How well do first-principles methods describe Na3Y(BO3)2 (P21/c)?

Volume. Experiment gives 12.17 Å³/atom (diffraction). Calculations give 12.09 Å³/atom with r2SCAN.